[TM] anti-CdI2-type dititanium monoxide (space group P-3m1, trigonal): density of states within about 0.2 eV of the Fermi level = 0.350 states/eV per atom, mean Fermi velocity = 4.009 10⁵ m/s
[mBEEF] Ba2Rh2Zn (space group C2/c, monoclinic): density of states within about 0.2 eV of the Fermi level = 0.385 states/eV per atom
[WC] RuCuAl4 (space group P4/mmm), +0.75% biaxial strain in the (001) plane: density of states within about 0.2 eV of the Fermi level = 0.453 states/eV per atom
[BEEF-vdW] CdGa3 (space group Cmmm, orthorhombic), +2% uniaxial strain along [010]: density of states within about 0.2 eV of the Fermi level = 0.406 states/eV per atom, mean Fermi velocity = 10.98 10⁵ m/s, uniaxial stress, positive in tension = 0.730 GPa
[MS2] V3Nb2Al (space group P4/mmm): density of states within about 0.2 eV of the Fermi level = 0.976 states/eV per atom
[WC] VNi3 (space group P6_3/mmc, hexagonal): density of states within about 0.2 eV of the Fermi level = 0.876 states/eV per atom
[PBEsol+D3(BJ)-ATM] Cd7Al (space group Fm-3m, cubic) (remark: doubtful): density of states within about 0.2 eV of the Fermi level = 0.326 states/eV per atom
[HSE12] MnFe (space group Pmma, orthorhombic): density of states within about 0.2 eV of the Fermi level = 0.633 states/eV per atom, mean Fermi velocity = 5.171 10⁵ m/s
[DFT (r2SCAN)] YCrFeCoC (space group Pmmm, orthorhombic), -4.5% biaxial strain in the (001) plane: density of states within about 0.2 eV of the Fermi level = 0.741 states/eV per atom, spin polarisation near the Fermi level = -59.10 %, largest spin moment on one atom = 2.223 μB
[DFT (r2SCAN)] B19 MoRh, -1% biaxial strain in the (100) plane: density of states within about 0.2 eV of the Fermi level = 0.743 states/eV per atom, mean Fermi velocity = 5.461 10⁵ m/s, energy relative to the unstrained cell = 5.642 meV/atom, mean in-plane stress, positive in tension = -5.885 GPa
[hybrid DFT (HSE06)] Ti2Cu3 (space group I4/mmm, tetragonal), +1.5% shear strain between [001] and [100]: density of states within about 0.2 eV of the Fermi level = 0.407 states/eV per atom, spin polarisation near the Fermi level = -13.68 %, largest spin moment on one atom = 0.614 μB
[DFT (PBEsol)] IrCo5Ag2 (space group Amm2, orthorhombic), +1% uniaxial strain along [001], other dimensions held: density of states within about 0.2 eV of the Fermi level = 1.184 states/eV per atom, spin polarisation near the Fermi level = -66.07 %, largest spin moment on one atom = 1.861 μB, energy relative to the unstrained cell = 1.106 meV/atom, uniaxial stress, positive in tension = 2.658 GPa
[mBEEF] ordered PtGe0.5Si0.5 (space group P4/nmm, tetragonal), on the lattice of Ni2GeSi: density of states within about 0.2 eV of the Fermi level = 0.098 states/eV per atom
[DFT-LDA] FePt3 (space group I4/mmm, tetragonal), +0.75% biaxial strain in the (001) plane: density of states within about 0.2 eV of the Fermi level = 1.157 states/eV per atom, mean Fermi velocity = 2.783 10⁵ m/s, spin polarisation near the Fermi level = -6.20 %, largest spin moment on one atom = 2.998 μB, magnetocrystalline anisotropy (positive for an easy axis) = -0.275 meV/atom, magnetocrystalline anisotropy per volume (positive for an easy axis) = -3.127 MJ/m³; vs lab value: FePt3 (chemically disordered, Fm-3m): magnetic anisotropy constant 0.006 MJ/m³ (film, uniaxial Ku, disordered by ion irradiation); unstrained FePt3 (Pm-3m): ordered moment 3.3 μB (for Fe, neutron diffraction)
[DFT (PBEsol)] moly disilicide (space group Cmcm, orthorhombic), on the lattice of TiSi2: density of states within about 0.2 eV of the Fermi level = 0.652 states/eV per atom
[DFT (PBEsol)] La2Pd4Al3Si (space group P-4m2, tetragonal), +0.8% biaxial strain in the (100) plane (remark: doubtful): density of states within about 0.2 eV of the Fermi level = 0.647 states/eV per atom
[BLYP] Tl3GaAlSb5 (space group Imm2, orthorhombic), +1.6% biaxial strain in the (010) plane, other dimensions held: density of states within about 0.2 eV of the Fermi level = 0.080 states/eV per atom
[optB88-vdW] Y4Hf3 (space group I4/mmm, tetragonal), +2% biaxial strain in the (001) plane (remark: doubtful: the average over energy may be far from the value at the Fermi level itself, and can even change the other way): density of states within about 0.2 eV of the Fermi level = 1.702 states/eV per atom
[DFT (r2SCAN)] Mo4RuPt2Ni (space group Amm2, orthorhombic): density of states within about 0.2 eV of the Fermi level = 0.921 states/eV per atom
[optB88-vdW] Ta4Au (space group Fmmm), -0.8% biaxial strain in the (001) plane: density of states within about 0.2 eV of the Fermi level = 0.989 states/eV per atom
[BEEF-vdW] InGa2 (space group I4/mmm, tetragonal): density of states within about 0.2 eV of the Fermi level = 0.448 states/eV per atom, mean Fermi velocity = 12.24 10⁵ m/s
[N12] LaLiCu2Ni2 (space group P-3m1, trigonal), -1% biaxial strain in the (10-10) plane: density of states within about 0.2 eV of the Fermi level = 0.492 states/eV per atom, energy relative to the unstrained cell = 0.901 meV/atom, mean in-plane stress, positive in tension = -0.841 GPa
[MS1] Cd2OSe (space group P4/nmm, tetragonal), on the lattice of Ca2OSe: density of states within about 0.2 eV of the Fermi level = 0.237 states/eV per atom
[DFT (PBEsol)] Mo2GaC (space group P-6m2, hexagonal) (remark: doubtful: the average over energy may be far from the value at the Fermi level itself, and can even change the other way): density of states within about 0.2 eV of the Fermi level = 0.561 states/eV per atom
[DFT (r2SCAN)] Mn3Ni (space group I4/mmm, tetragonal): density of states within about 0.2 eV of the Fermi level = 0.585 states/eV per atom, spin polarisation near the Fermi level = -55.20 %, largest spin moment on one atom = 3.251 μB
[WC] TiMnRh2 (space group P4/mmm, tetragonal), on the lattice of ScMnRh2: density of states within about 0.2 eV of the Fermi level = 0.524 states/eV per atom, mean Fermi velocity = 3.289 10⁵ m/s, spin polarisation near the Fermi level = 6.18 %, largest spin moment on one atom = 3.628 μB, magnetocrystalline anisotropy (positive for an easy axis) = 0.000 meV/atom, magnetocrystalline anisotropy per volume (positive for an easy axis) = -0.003 MJ/m³
[DFT (r2SCAN)] HfNbV2N4 (space group P4/mmm): density of states within about 0.2 eV of the Fermi level = 0.463 states/eV per atom, spin polarisation near the Fermi level = 36.51 %, largest spin moment on one atom = 1.862 μB
[DFT-LDA] Yb2PdAuSb2 (space group P-4m2, tetragonal) (remark: doubtful: the average over energy may be far from the value at the Fermi level itself, and can even change the other way): density of states within about 0.2 eV of the Fermi level = 6.284 states/eV per atom
[DFT (PBEsol)] CaPdP (space group P63/mmc), -2% biaxial strain in the (10-10) plane: density of states within about 0.2 eV of the Fermi level = 0.634 states/eV per atom, energy relative to the unstrained cell = 6.981 meV/atom, mean in-plane stress, positive in tension = -2.758 GPa
[SCAN+rVV10] manganese ditelluride (space group R-3m, rhombohedral): density of states within about 0.2 eV of the Fermi level = 0.389 states/eV per atom, spin polarisation near the Fermi level = 68.11 %, largest spin moment on one atom = 3.732 μB; vs lab value: MnTe2 (Pa-3): ordered moment 4.28 μB (for Mn, at 4 K)
[MS0] CaAu2Sn7 (space group I4/mmm): density of states within about 0.2 eV of the Fermi level = 0.431 states/eV per atom
[DFT (PBEsol)] Zr5Te4 (space group I4/m), +2% uniaxial strain along [100]: density of states within about 0.2 eV of the Fermi level = 0.615 states/eV per atom, energy relative to the unstrained cell = 2.377 meV/atom, uniaxial stress, positive in tension = 1.527 GPa